{"compound": "cubic FeCl3", "space_group": "Pm-3m", "system": "at p = 8 GPa", "method": "PBEsol", "maximum local spin moment [μB]": 3.393, "measured": "FeCl3 (R-3) at ambient pressure: ordered moment 4.3 μB (for Fe, at 4.2 K, by neutron diffraction)"}
{"compound": "rhombohedral Cu2SnGeO6", "space_group": "R3", "method": "PBEsol", "maximum local spin moment [μB]": 0.638}
{"compound": "cubic MgCr2O4", "space_group": "Fd-3m", "method": "HSE06", "remark": "not the ground state", "maximum local spin moment [μB]": 2.478, "measured": "ordered moment 2.63 μB (for Cr, 4.2 K)"}
{"compound": "rhombohedral Ag5CoF8", "space_group": "R-3m", "method": "PBE+U", "maximum local spin moment [μB]": 2.880}
{"compound": "monoclinic V5O12", "space_group": "C2", "method": "PBE", "maximum local spin moment [μB]": 0.644}
{"compound": "Pb2TiTaO6", "space_group": "P4/mmm", "system": "-0.8% uniaxial strain along [110]", "method": "PBEsol", "remark": "doubtful", "maximum local spin moment [μB]": 0.000}
{"compound": "tetragonal AgSbVO4", "space_group": "P4322", "method": "r²SCAN", "maximum local spin moment [μB]": 1.730}
{"compound": "NiBr2", "system": "2D sheet", "method": "PBEsol", "maximum local spin moment [μB]": 1.334}
{"compound": "orthorhombic VSe", "space_group": "Cmcm", "system": "at p = 2 GPa", "method": "PBE", "maximum local spin moment [μB]": 2.005}
{"compound": "CdI2-type CoBr2", "method": "HSE06", "maximum local spin moment [μB]": 2.685, "measured": "ordered moment 2.86 μB (for Co, 4.2 K)"}
{"compound": "Gd2AuSn4", "space_group": "P-4m2", "system": "on the lattice of Gd2AuBi4", "method": "PW91", "maximum local spin moment [μB]": 7.144}
{"compound": "trigonal TiMo2ReS8", "space_group": "P3m1", "system": "constrained to the ZrMo2ReS8 lattice", "method": "r²SCAN", "maximum local spin moment [μB]": 0.636}